Calculated properties

Ti3WAl2 in P-3m1 by DFT (LDA) => volume per atom 15.2 Å^3/atom
Ag3VSe4 in P-43m by DFT-PBEsol => compression modulus 26 GPa
MoRu3Ge2 in P4/mmm by DFT-PBEsol => C33 396.6 GPa, C44 100.6 GPa, VRH Poisson's ratio 0.314, polycrystalline longitudinal sound velocity 6.148 km s⁻¹, transverse wave speed cT in a polycrystalline solid 3.200 km s⁻¹, Debye characteristic temperature from elastic data 445.3 K
Sn4SSe3 in R-3m, -2.4% uniaxial strain along [1-100] by DFT-HSE06 => volume per atom 26.2 Å^3/atom
ZrSi2O6 in P-31m, on the lattice of ZrGe2O6 by DFT-HSE06 => calculated smallest direct gap 5.063 eV
Y5AlN6 in Cmmm, at the lattice parameters of Sc5AlN6 by DFT-HSE06 => lowest optical phonon frequency at Γ (imaginary shown as negative) -274.4 cm-1
Hf5Mo in Cmmm, at the lattice parameters of Ta5Mo by rVV10 => N(E) within ~0.2 eV of EF 1.145 states/eV per atom
CaMg2H6 in P4/mmm, +0.8% isotropic strain within the (110) plane by r2SCAN+D3(BJ)-ATM => lowest optical phonon frequency at Γ (imaginary shown as negative) 150.4 cm-1, average ε∞ 3.533, n∞ (orientational average) 1.880
Y2LuAlS6 in R3 by optB88-vdW => E_f -2.06 eV atom⁻¹
MgBr2 in I-42d, on the lattice of MgCl2 by HSE06+BSE => index of refraction at 589 nm (excitons included) 1.936
Ba2In2O5 in P21/c by DFT-r2SCAN => orientationally averaged effective hole mass (harmonic average) 2.507 m_e
KAuSe2 in P4/mbm, -1% isotropic strain within the (100) plane by DFT-r2SCAN => volume per atom 27.6 Å^3/atom; vs expt.: unstrained KAuSe2 (P4/mbm): volume = 27.16 Å³/atom (diffraction)
PbZnS2 in R-3m by DFT-HSE06 => calculated smallest direct gap 1.522 eV, orientationally averaged effective hole mass (harmonic average) 0.326 m_e
CdBe6S7 in R3m by DFT-r2SCAN => E_f -1.11 eV atom⁻¹
CaVNiAs2 in I-4m2 by DFT-r2SCAN (remark: without LO-TO splitting) => highest phonon wavenumber at q = 0 (without LO–TO splitting) 324 cm-1
K2GaAlO4 in I-4 by MACE-MPA-0 (machine-learned potential) => lowest optical phonon frequency at Γ (imaginary shown as negative) 79.66 cm-1